First-principles data

formula & space group & case & functional & remark & result & experiment \\
\hline
Sn3Ge2SiN8 & Pm & - & PBEsol & doubtful: it includes the strain energy of another functional's geometry & energy of formation -0.03 eV/atom & - \\
ordered In0.5Ga0.5Sb & P3m1 & - & MACE-MPA-0 (machine-learned potential) & - & bulk modulus 44 GPa & - \\
BN (boron nitride) & P-6m2 & -1% (0001) biaxial strain & rev-vdW-DF2 & - & volume 8.7 Å³/atom & unstrained BN (F-43m): volume 5.91 Å³/atom (diffraction) \\
InSbS4 & Cmmm & pressure: 4 GPa & PBE+D3(BJ) & doubtful & density of states within about 0.2 eV of the Fermi level 0.201 states/eV per atom & - \\
In3Ag5 & Pm & - & PBEsol & - & energy of formation -0.02 eV/atom & - \\
Cd6SSe5 & P3m1 & - & HSE06@PBE & - & calculated band gap 1.47 eV & - \\
LiLaAg2 & P4/mmm & +0.8% strain applied along the [110] axis & PBEsol & - & calculated band gap 0.00 eV & - \\
rutile GeO2 & P42/mnm & - & PBEsol & - & density 6.106 g/cm³; mean distance to the nearest neighbour 1.890 Å; lattice constant a 4.435 Å; lattice constant c 2.893 Å; mean distance from the Ge site to its 6 nearest neighbours 1.900 Å & density 6.2777 g/cm³ (rutile, 298 K, X-ray density), a = 4.396 Å (298 K, X-ray powder diffraction) \\
ordered Ge0.125Si0.875 & R3m & biaxially strained by +1.6% in the (0001) plane, cell otherwise fixed & GFN1-xTB (tight binding) & - & mean electron mass 0.32 m_e & - \\
LaYAl2O6 & I-42m & under uniaxial strain of -3.6% in the [100] direction, other dimensions fixed & PBE & - & hole mass (harmonic mean over directions) 0.965 m_e & - \\
moschelite (mercury(I) iodide) & - & pressure: 2 GPa & r2SCAN+D3(BJ) & - & lattice constant a 4.721 Å; lattice constant c 11.73 Å; density 8.325 g/cm³; mean distance to the nearest neighbour 2.702 Å; shortest distance from Hg to its first shell of neighbours 2.617 Å; longest distance from Hg to its first shell of neighbours 2.787 Å & HgI (moschelite, I4/mmm) at ambient pressure: a = 4.92, c = 11.6 Å; HgI (tetragonal, I4/mmm) at ambient pressure: density 7.7 g/cm³ (298 K) \\
Ba2ZrTiO6 & P4/mmm & biaxially strained by +2.4% in the (001) plane, cell otherwise fixed & rigid-ion Morse (force field) & - & energy relative to the unstrained cell 18.39 meV/atom; mean in-plane stress, positive in tension 8.324 GPa & - \\
Na2CdGe & F-43m & - & PBE & - & bulk modulus 29 GPa & - \\
AuBiNF & P3m1 & - & rev-vdW-DF2 & - & volume 18.6 Å³/atom & - \\
Ag4GeSe2S2 & P-42_1m & - & PBEsol & - & energy of formation -0.05 eV/atom & - \\
LaCu2InO4 & C2/m & -2% (001) biaxial strain & SevenNet-0 (machine-learned potential) & - & volume 16.0 Å³/atom & - \\
Hf3Sn3N8 & R-3m & +1% (11-20) biaxial strain & PET-MAD-S 1.6 (machine-learned potential) & - & energy relative to the unstrained cell 3.356 meV/atom; mean in-plane stress, positive in tension 4.039 GPa & - \\
Hf2TiGeO8 & P2 & - & PET-OMat-S (machine-learned potential) & - & volume 12.7 Å³/atom & - \\
CuS2 & Pa-3 & started as Pbca & PET-OMat-S (machine-learned potential) & doubtful: it includes the strain energy of another functional's geometry & energy relative to the Pa-3 structure 0.08 meV/atom & - \\
Ta2O5 & Pmmn & -1.5% uniaxial strain along [001] & revPBE & - & hole mass (harmonic mean over directions) 2.027 m_e & - \\
LiTlGe & P6_3mc & - & PBEsol & - & lattice constant a 4.489 Å; lattice constant c 7.419 Å; density 7.285 g/cm³; mean distance to the nearest neighbour 2.771 Å & - \\
Cu6PbGa & Pmm2 & - & PBEsol & - & density 10.10 g/cm³; mean distance to the nearest neighbour 2.545 Å; lattice constant a 4.189 Å; lattice constant b 5.624 Å; lattice constant c 4.592 Å; mean distance from the Pb site to its 12 nearest neighbours 2.771 Å & - \\
Fe3AlC & Pm-3m & with the lattice vectors of Ti3AlC & PBEsol & - & density of states within about 0.2 eV of the Fermi level 1.145 states/eV per atom; spin polarisation near the Fermi level -63.74 %; largest spin moment on one atom 2.182 μB & - \\
HfZrSn2Se8 & C2 & biaxially strained by -3% in the (010) plane, cell otherwise fixed & PBEsol & - & mean electron mass 0.57 m_e & - \\
HfSe2 (hafnium(IV) selenide) & Fm-3m & - & LDA & - & volume 22.0 Å³/atom & - \\
InTe (indium(II) telluride) & - & free-standing 2D crystal, +0.5% in-plane uniaxial strain perpendicular to the shortest lattice vector & AM05 & - & electron affinity 3.84 eV & - \\
ordered Si0.25Ge0.75 & P3m1 & +0.75% (0001) biaxial strain & Tersoff (force field) & - & energy relative to the unstrained cell 1.462 meV/atom; mean in-plane stress, positive in tension 1.409 GPa & - \\
In6As5N & P31m & -2.4% (0001) biaxial strain & r2SCAN & - & energy relative to the unstrained cell 14.17 meV/atom; mean in-plane stress, positive in tension -3.646 GPa & - \\
Fe3NiP4 & Pm & +1.5% strain applied along the [100] axis & optB88-vdW & - & density of states within about 0.2 eV of the Fermi level 0.394 states/eV per atom; energy relative to the unstrained cell 2.598 meV/atom; uniaxial stress, positive in tension 4.682 GPa & - \\
marcasite-type ruthenium diantimonide & - & +2.4% (001) biaxial strain & PET-MAD-S 1.6+D3(BJ) (machine-learned potential) & - & volume 22.0 Å³/atom & unstrained RuSb2 (Pnnm): volume 21.05 Å³/atom (diffraction) \\
ZrSiO4 (zirconium orthosilicate) & Cmmm & - & HSE06 & - & calculated band gap 3.03 eV & ZrSiO4 (amorphous): band gap 6.0 eV \\
delta-tungsten mononitride & P-6m2 & -0.8% (0001) biaxial strain & PBEsol & - & density of states within about 0.2 eV of the Fermi level 0.499 states/eV per atom; mean Fermi velocity 7.303 10⁵ m/s; energy relative to the unstrained cell 3.097 meV/atom; mean in-plane stress, positive in tension -6.151 GPa & - \\